Simulation summary

Crystal  Space group  Case  Method  Calculated band-gap energy [eV]  measured
TeO3 (tellurium trioxide)  R-3c  +3.38% shear strain between [0001] and [11-20]  PBE+D4  1.29  unstrained TeO3 (R-3c): optical gap = 3.1 eV (at an unstated temperature, by diffuse reflectance)
Ba2HfS4  I4/mmm  +1.5% biaxial strain in the (100) plane  DFT-LDA  0.75  -